DFT results

When ZnTe (P63mc) (-1% uniaxial strain along [0001]) is calculated with PET-MAD-S 1.6 (machine-learned potential), the volume is 28 Å³ per atom. In the lab, unstrained ZnTe (F-43m) shows a volume of 28.22 Å³/atom (diffraction).
We ran GW (G₀W₀@PBE) on 3R-tungsten(IV) sulfide (pressurized to 3 GPa) and found that its theoretical band gap is 1.1 eV. Experiment gives WS2 (3R, R3m) at ambient pressure an optical gap of 2.07 eV.